Calculated properties

## CuV2O6 [P-1], +1% uniaxial strain along [001], other dimensions held
PBEsol+DMFT results
maximum dynamically screened moment of a d shell in the paramagnetic state: 0.808 Bohr magnetons
largest instantaneous d-electron local moment: 0.935 Bohr magnetons

## ZrMo2O8 [Pmn21], +1.6% biaxial strain in the (001) plane, other dimensions held
HSE06 results
calculated band-gap energy: 4.73 eV

## PbCa3Te2Br4 [Pm, no. 6]
r2SCAN+rVV10 results
calculated density: 4.532 g/cc
average nearest-neighbor distance: 2.963 angstrom
a-axis lattice constant: 7.656 angstrom
b lattice parameter: 4.397 angstrom
c-axis lattice parameter: 10.15 angstrom
β (conventional cell): 104.7 deg

## YLa3O6 [Cm, no. 8]
PBEsol results
maximum zone-centre phonon frequency ω_max of the modelled cell: 540.7 1/cm
mixing energy relative to La2O3 and Y2O3 in the P-3m1 structure: 17.16 meV atom⁻¹

## zinc-blende SiGe, (110) in-plane biaxial strain of +2.4%, no out-of-plane cell relaxation
PET-MAD-S 1.6 (machine-learned potential) results
strain energy Es: 13.95 meV atom⁻¹
mean in-plane stress σ∥ (positive = tensile): 4.162 GPa

## Sr2H4SeS3 [Cm, no. 8], -3% uniaxial deformation along [001], cell otherwise fixed
r2SCAN+rVV10 results
calculated band-gap energy: 3.47 eV

## TiZrHf2N4 [P4mm, no. 99]
v2-sregTM results
density of electronic states g(E) within roughly 0.2 eV on either side of the Fermi level: 0.353 states/eV per atom

## VCu2 [P6/mmm]
WC results
density of electronic states g(E) within roughly 0.2 eV on either side of the Fermi level: 0.401 states/eV per atom
mean Fermi speed: 3.677 10⁵ m/s

## lanthanum aluminium oxide [R-3, no. 148]
PBEsol results
calculated band-gap energy: 4.03 eV
lab value: LaAlO3 (perovskite, R-3c): band gap 5.6 eV

## silver tetrachloroaurate [C2/c, no. 15], -1% (001) biaxial strain
SOGGA11-X results
calculated lowest direct bandgap: 3.776 eV

## YBrCl2 [P1, no. 1]
HLE17 results
calculated band-gap energy: 4.66 eV

## Li2KSb [Fm-3m, no. 225]
AM05 results
directional harmonic mean hole mass ⟨1/mh*⟩⁻¹: 0.229 m0
isotropic shear modulus μ (Hill approximation): 15.17 GPa
polycrystalline Young's modulus (Hill): 37.87 GPa
C11: 56.27 GPa
C12: 9.47 GPa

## AlGaInN3 [P3m1, no. 156]
LDA results
mean atomic volume: 12.0 A^3/atom

## silicon(IV) oxide [P6_322, no. 182]
AM05 results
lowest zone-center optical phonon frequency (negative if imaginary): -48.73 1/cm

## Cs2Al2P2S [C2/m]
TASK results
directional harmonic mean hole mass ⟨1/mh*⟩⁻¹: 0.733 m0

## T′-phase lanthanum copper oxide, +1% (110) biaxial strain
PET-MAD-S 1.6 (machine-learned potential) results
remark: without LO-TO splitting
highest Γ-point phonon frequency: 478 1/cm
lab value: unstrained La2CuO4 (Cmce): highest zone-centre phonon 684 cm⁻¹ (10 K, infrared reflectance with Kramers-Kronig analysis)